| Crystal | Space group | Functional | Energy of formation [eV per atom] | observed |
|---|---|---|---|---|
| hexagonal Y$_3$Pd$_5$ | P$\bar{6}$2m, No. 189 | DFT (r2SCAN) | -0.9 | - |
| monoclinic MnAlPa$_2$O$_8$ | C2/m, No. 12 | DFT (r2SCAN) | -3.2 | - |
| tetragonal La$_2$Ni$_4$RhSi$_3$ | P$\bar{4}$m2, No. 115 | DFT (r2SCAN) | -0.7 | - |
| rhombohedral BiCuF$_6$ | R$\bar{3}$, No. 148 | r2SCAN+U | -2.1 | - |
| monoclinic Cs$_6$AgBr$_5$ | C2/m, No. 12 | r2SCAN+rVV10 | -1.6 | - |
| cubic La$_3$Ru$_4$Ga$_4$ | I$\bar{4}$3m, No. 217 | DFT (r2SCAN) | -0.5 | - |
| tetragonal Sc$_2$PdAu | P4/mmm, No. 123 | DFT (r2SCAN) | -0.9 | - |
| orthorhombic CsSrPdF$_6$ | Imma, No. 74 | DFT (r2SCAN) | -2.8 | - |
| monoclinic MnRuP | P2$_1$/c, No. 14 | DFT (r2SCAN) | -0.5 | - |
| Fr4CrTe4 | I-42m | r2SCAN+rVV10 | -0.9 | - |
| hexagonal BaPdZn | P6$_3$/mmc, No. 194 | DFT (r2SCAN) | -0.5 | - |
| monoclinic NaWO$_2$(PO$_4$) | P2$_1$/c, No. 14 | DFT (r2SCAN) | -2.4 | - |
| tetragonal Sr$_2$PtCu$_3$Sb$_4$ | P$\bar{4}$m2, No. 115 | DFT (r2SCAN) | -0.6 | - |
| LaCrZr2N4 | Cmcm | DFT (r2SCAN) | -1.5 | - |
| rhombohedral Ba$_4$PuS$_6$ | R$\bar{3}$c, No. 167 | r2SCAN+rVV10 | -2.3 | - |
| rhombohedral Rb$_2$BeGeBr$_6$ | R3, No. 146 | r2SCAN+rVV10 | -1.3 | - |
| LaPt2AuSi | P4/nmm | DFT (r2SCAN) | -1.1 | - |
| C8H6N2O3S | P212121 | r2SCAN+rVV10 | 0.0 | - |
| tetragonal Sc$_2$CoPt | P4/mmm, No. 123 | DFT (r2SCAN) | -0.8 | - |
| In3ErDy2Te6 | C2/m | r2SCAN+rVV10 | -1.1 | - |
| cubic MgAl$_2$ | Fd$\bar{3}$m, No. 227 | DFT (r2SCAN) | 0.0 | - |
| tetragonal RuIr$_4$ | I4/m, No. 87 | DFT (r2SCAN) | 0.0 | - |
| monoclinic Ag$_2$AuZn$_2$ | C2/m, No. 12 | DFT (r2SCAN) | -0.1 | - |
| CsAcPtO3 | C2/m | DFT (r2SCAN) | -2.1 | - |
| orthorhombic W$_2$B$_3$ | Imm2, No. 44 | DFT (r2SCAN) | -0.3 | - |
| triclinic CuSF | P$\bar{1}$, No. 2 | DFT (r2SCAN) | -1.0 | - |
| tetragonal ZrPd$_5$Al | P4/mmm, No. 123 | DFT (r2SCAN) | -0.8 | - |
| monoclinic Zn$_4$MnS$_5$ | Cm, No. 8 | DFT (r2SCAN) | -1.0 | - |
| tetragonal Tl$_6$SI$_4$ | P4/mnc, No. 128 | r2SCAN+rVV10 | -0.7 | formation enthalpy -595 kJ/mol, or -0.561 eV per atom (at 298 K, by electromotive force measurements) |
| Hf6ZrNb | Amm2 | DFT (r2SCAN) | 0.1 | - |
| tetragonal Ca$_2$Ir$_4$GaSi$_3$ | P$\bar{4}$m2, No. 115 | DFT (r2SCAN) | -0.9 | - |
| monoclinic Na$_2$UHfN$_4$ | P2/m, No. 10 | DFT (r2SCAN) | -1.3 | - |